First-principles data

KScSnO$_{4}$ (Pm) by DFT (r2SCAN) => mean atomic volume 15.8 Å³ per atom
Hf$_{2}$MnIr (P4/mmm) by DFT (r2SCAN) => mean atomic volume 16.5 Å³ per atom
Ti$_{3}$TaC$_{4}$ (C2/m) by DFT (r2SCAN) => mean atomic volume 10.4 Å³ per atom
Ni$_{4}$Al$_{4}$SnGe (P3m1) by DFT (PBE) => mean atomic volume 14.6 Å³ per atom
LaMg$_{3}$Sb$_{3}$ (R$\bar{3}$) by r2SCAN+rVV10 => mean atomic volume 30.8 Å³ per atom
Cs$_{4}$Ni$_{3}$IrO$_{8}$ (C2/m) by DFT (r2SCAN) => mean atomic volume 20.2 Å³ per atom
Tb3BO6 (Cmc21) by DFT (PBE) => mean atomic volume 12.7 Å³ per atom
LaB$_{2}$O$_{4}$Cl (P$\bar{1}$) by DFT (PBEsol) => mean atomic volume 13.3 Å³ per atom; vs expt.: volume 13.53 Å³/atom (diffraction)
Ca$_{6}$TeI$_{10}$ (P$\bar{1}$) by r2SCAN+rVV10 => mean atomic volume 39.9 Å³ per atom
NaCaCl$_{3}$ (Imm2) by r2SCAN+rVV10 => mean atomic volume 26.4 Å³ per atom
UHf$_{2}$B$_{4}$ (Immm), spin polarization neglected by DFT (r2SCAN) => mean atomic volume 12.3 Å³ per atom
Rb$_{2}$CrF$_{6}$ (C2/m) by r2SCAN+rVV10 => mean atomic volume 15.1 Å³ per atom; vs expt.: Rb2CrF6 (Fm-3m): volume 17.20 Å³/atom (diffraction)
KRu4O8 (I4/m) by DFT (PBE) => mean atomic volume 12.1 Å³ per atom; vs expt.: volume 11.75 Å³/atom (diffraction)
Heusler Ni2ZrGa (Fm-3m) by DFT (r2SCAN) => mean atomic volume 13.9 Å³ per atom; vs expt.: volume 14.21 Å³/atom (diffraction)
Ba(XeF$_{2}$)$_{5}$(AsF$_{6}$)$_{2}$ (Fmmm) by hybrid DFT (HSE06) => mean atomic volume 19.7 Å³ per atom
BaCu$_{2}$O$_{2}$ (Cmcm) by DFT (r2SCAN) => mean atomic volume 16.7 Å³ per atom; vs expt.: BaCu2O2 (I41/amd): volume 16.48 Å³/atom (diffraction)
Tm2TeS2 (P-3m1) by DFT (r2SCAN) => mean atomic volume 25.5 Å³ per atom
AgCu$_{3}$S$_{5}$ (P$\bar{6}$m2) by r2SCAN+rVV10 => mean atomic volume 18.0 Å³ per atom
Cs$_{2}$Cu$_{2}$TiSe$_{4}$ (P4$_{2}$/mcm) by DFT (r2SCAN) => mean atomic volume 27.6 Å³ per atom; vs expt.: volume 27.08 Å³/atom (153 K, diffraction)
cadmium metaphosphate (I4$_{1}$22) by DFT (PBE) => mean atomic volume 32.3 Å³ per atom; vs expt.: CdP2O6 (C2/c): volume 13.41 Å³/atom (296 K, diffraction)
KAgTa$_{2}$O$_{6}$ (R32) by DFT (r2SCAN) => mean atomic volume 12.5 Å³ per atom
BaFe2SeS3 (Cm) by DFT (r2SCAN) => mean atomic volume 23.9 Å³ per atom
Li$_{3}$Fe$_{2}$O$_{5}$ (C2/m) by r2SCAN+U => mean atomic volume 8.8 Å³ per atom
Er4Sc2O9 (C2/m) by DFT (r2SCAN) => mean atomic volume 12.5 Å³ per atom
ZrCl (R-3m) by DFT (PBE) => mean atomic volume 25.6 Å³ per atom; vs expt.: volume 22.37 Å³/atom (diffraction)
CsBiFe2O5 (P2/c) by r2SCAN+U => mean atomic volume 15.8 Å³ per atom
Al$_{2}$O$_{2}$BrCl (Pm) by r2SCAN+rVV10 => mean atomic volume 16.6 Å³ per atom
Pa$_{2}$Pt$_{2}$Sn (Cmmm) by DFT (r2SCAN) => mean atomic volume 21.9 Å³ per atom
MnFe (P4/mmm) by DFT (r2SCAN) => mean atomic volume 12.7 Å³ per atom
LiAlAsCl$_{7}$ (P6$_{3}$mc) by r2SCAN+D4 => mean atomic volume 26.9 Å³ per atom
half-Heusler TiPtGe (F$\bar{4}$3m) by DFT (PBEsol) => mean atomic volume 17.3 Å³ per atom
manganese sesquioxide (Pbcn) by r2SCAN+U+rVV10 => mean atomic volume 9.9 Å³ per atom; vs expt.: Mn2O3 (Ia-3): volume 10.45 Å³/atom (diffraction)